Calculated properties

Formula  Symmetry  System  Theory  Result  measured
MgPb$_2$P$_2$  R$\bar{3}$m  -  r²SCAN  density 6.49 g/cm³; energy above competing phases 59 meV/atom; cohesive energy 3.09 eV/atom; states at Fermi level 0.15 per eV per atom  -
CaHgB$_4$O$_8$  P$\bar{1}$  -  DD-r²SCANH with spin-orbit coupling  excess of the least direct gap over the band gap by DD-r2SCANH 0.15 eV  -
Hf$_3$Co$_3$Sb$_4$  I$\bar{4}$3d  element: Sb  a learned potential, harmonic, on a structure that the potential relaxed and DFT didn't  lowest optical phonon at Γ (negative if imaginary) by a learned potential -45 cm⁻¹; highest phonon at Γ without the LO shift by a learned potential 289 cm⁻¹; lowest phonon among the waves that double the cell (negative if imaginary) by a learned potential -28 cm⁻¹; most imaginary phonon (negative, or 0 if there is none) by a learned potential -45 cm⁻¹; top of the phonon spectrum by a learned potential 289 cm⁻¹  -
GaSn2TaO8  P2  -  r²SCAN  volume 11.3 Å³ per atom  -
Li$_4$CaSn$_4$Te$_7$  P3m1  -  r²SCAN+rVV10  formation energy -0.81 eV per atom  -
AgAuAl2Te4  I-4  -  DD-r²SCANH with spin-orbit coupling  theoretical band gap 1.55 eV  -
Mg$_2$Al$_2$Se$_4$S  P$\bar{3}$m1  -  PBEsol, with the gap widened to HSE06's  electronic permittivity with the gap widened to HSE06's 5.3; static permittivity with the gap widened to HSE06's 10.2  -
Ni2Ga2Ge  P-3m1  -  r²SCAN  formation energy -0.30 eV per atom  -
CuGe$_2$P$_3$  Cc  -  r²SCAN+rVV10  density 4.41 g/cm³; energy above competing phases -36 meV/atom; cohesive energy 3.95 eV/atom  CuGe2P3 (phase not stated): density = 4.318 g/cm³
Li$_4$CdN$_2$  Immm  -  r²SCAN  density 2.82 g/cm³; energy above competing phases 74 meV/atom; cohesive energy 2.73 eV/atom  -
LuCuSe$_2$  P2/m  -  r²SCAN  formation energy -1.35 eV per atom  -
SrAu$_2$  P6/mmm  -  r²SCAN+rVV10  density 10.74 g/cm³; energy above competing phases 10 meV/atom; cohesive energy 3.93 eV/atom; states at Fermi level 0.29 per eV per atom  -
K$_4$BaP$_2$S  I4/mcm  -  r²SCAN  formation energy -0.87 eV per atom  -
TiGePo  R$\bar{3}$m  -  r²SCAN+rVV10  magnetic moment 0.00 μB per atom  -
TaNbSe$_2$S$_4$  P2$_1$/m  -  r²SCAN+rVV10, from the Fermi surface  mean plasma frequency 1.69 eV  -
beta-SnS  Cmcm  -  r²SCAN with independent particles and vdW-DF3-opt2's gap  electronic permittivity by independent particles 18.96; spread of the onset of absorption between polarisations 0.48 eV  SnS (Pnma): electronic permittivity = 19 (single crystal, along b, 300 K, oscillator fit to polarised far-infrared reflectivity)